Calculated properties

| crystal | space group | system | functional | remark | result | measured |
|---|---|---|---|---|---|---|
| orthorhombic silver sulfate | Fddd | - | LDA | - | unit-cell parameter a 5.325 Å; lattice constant b 11.132 Å; length of lattice vector c 12.101 Å | a = 5.796, b = 10.224, c = 12.667 Å (diffraction, on the paper's own axes) |
| zircon-type lutetium orthovanadate | - | on the r2SCAN structure | CAM-B3LYP | - | computed electronic band gap 7.61 eV | band gap = 3.8 eV (single crystal) |
| IrAs3 | Im-3 | - | PET-MAD, Reuss's bound at 300 K, on a structure that the potential relaxed and DFT didn't | - | bulk modulus K 119 GPa | bulk modulus = 150 GPa (skutterudite) |
| B33 HfPt | Cmcm | - | B3LYP | - | formation energy from the elements -1.33 eV atom⁻¹ | formation enthalpy = -1.171 eV/atom (experimental value quoted from Gachon et al.) |
| thallium copper tin sulfide (Tl₂Cu₂SnS₄) | Ibam | - | optB86b-vdW | - | formation energy from the elements -0.35 eV atom⁻¹ | - |
| monoclinic lithium carbonate | - | - | BEEF-vdW | - | unit-cell parameter a 8.366 Å; lattice constant b 5.017 Å; length of lattice vector c 6.388 Å; crystallographic angle β 113.91 degrees | a = 8.361, b = 4.977, c = 6.196 Å (298 K, neutron powder diffraction, on the paper's own axes) |
| α-BaZn2As2 | Pnma | - | PBE+D3 | - | atomic volume 22.6 Å³/atom | volume = 23.19 Å³/atom (diffraction) |
| RbBiGeS₄ | P2₁/c | - | HSE06 | - | atomic volume 29.1 Å³/atom | volume = 27.41 Å³/atom (153 K, diffraction) |
| KV4O10 | Cmcm | - | PBE+D3 | without LO-TO splitting | highest optical phonon frequency at Γ 1047 1/cm | - |
| Na₂Ti₆O₁₃ (sodium hexatitanate) | C2/m | - | optB88-vdW | - | atomic volume 12.3 Å³/atom | volume = 12.20 Å³/atom (diffraction) |
| Y-Au compound YAu₃ | Pmmn | - | BEEF-vdW, with its ensemble's spread | - | formation energy from the elements -0.72 eV atom⁻¹ | - |
| monoclinic boron sulfide | P2₁/c | - | BEEF-vdW | - | computed electronic band gap 2.47 eV | B2S3 (phase not stated): band gap = 3.7 eV |
| KPb2Cl5 | P21/c | - | B3LYP | the highest of several in any direction | zone-centre longitudinal optic mode frequency 222 1/cm | - |
| lanthanum nickel boride (LaNi₁₂B₆) | Cmc2₁ | - | vdW-DF-cx | - | atomic volume 10.1 Å³/atom | volume = 10.37 Å³/atom (diffraction) |
| scheelite-type lead molybdate | - | - | revPBE | without LO-TO splitting | highest optical phonon frequency at Γ 851 1/cm | highest zone-centre phonon = 866 cm⁻¹ (powder, Raman) |
| strontium indium arsenide (SrIn₂As₂) | P6₃/mmc | - | r2SCAN | - | E_coh 3.27 eV atom⁻¹ | - |
| K₃CdB₅O₁₀ | P2₁/c | on the r2SCAN structure | r2SCANh | - | computed min. direct gap 5.44 eV | - |
| alpha-FeP4 | P21/c | - | RPBE | - | atomic volume 14.8 Å³/atom | FeP4 (C2221): volume = 14.13 Å³/atom (diffraction) |
| full-Heusler Ru₂VSi | - | - | HSE06 | - | unit-cell parameter a 5.886 Å | - |
| Li₂SiO₃ (lithium metasilicate) | Cmc2₁ | - | r2SCANh | - | formation energy from the elements -2.76 eV atom⁻¹ | formation enthalpy = -390 kcal/mol (298 K) |
| chalcopyrite lithium gallium telluride | - | - | RPBE | - | computed min. direct gap 1.56 eV | band gap = 2.41 eV (chalcopyrite, single crystal, 298 K) |
| ytterbium nickel phosphide (Yb₂Ni₁₂P₇) | P6̄ | - | r2SCAN+rVV10 | - | spin moment per Ni atom 0.00 μB | - |
| triclinic ruthenium tetraphosphide | - | - | PBEsol | - | unit-cell parameter a 4.697 Å; lattice constant b 7.130 Å; crystallographic angle β 90.37 degrees; unit-cell parameter γ 100.39 degrees | a = 4.713 Å (diffraction, on the paper's own axes) |
| D-type erbium(III) sulfide | - | - | r2SCAN | - | atomic volume 23.1 Å³/atom | volume = 22.95 Å³/atom (diffraction) |